rutile-type silica, (001) surface, d_slab = 5.4 Å; HSE06@PBE; ionization potential 9.33 eV [experiment: SiO2 (amorphous): ionisation energy 9.4 eV]
alpha-copper indium diselenide, (110) surface, d_slab = 6.1 Å; DFT (r2SCAN); ionization potential 5.32 eV [experiment: CuInSe2 (I-42d): ionisation energy 5.65 eV (single crystal, (011) face, photoelectron spectroscopy)]
cotunnite-type SrH2 in Pnma, (001) surface, 10.8 Å film; optB88-vdW; ionization potential 4.64 eV
ordered GaSe0.75S0.25 in Cm, two-dimensional (2D) nanosheet, 1-layer; r2SCAN+D3(BJ) (remark: doubtful); ionization potential 6.09 eV